Calculated properties

Q: What does DFT-PBEsol give for ZrCuAgSi₂ (space group F222, orthorhombic) (remark: doubtful: it relaxed to a cell whose proportions differ from the given one's by over 8%)?
A: The volume is 15.3 Å³ per atom.

Q: What does DFT-r2SCAN give for TaNbInC (space group P-6m2)?
A: The volume is 15.7 Å³ per atom.

Q: What does rSCAN give for lead metastannate (space group I4/mcm, tetragonal)?
A: The volume is 13.3 Å³ per atom.
Experimentally, PbSnO3 (Fd-3m) has a volume of 15.39 Å³/atom (diffraction).

Q: What does MACE-MPA-0 (machine-learned potential) give for AlIn₄GaP₄As₂ (space group Cm, monoclinic)?
A: The volume is 25.5 Å³ per atom.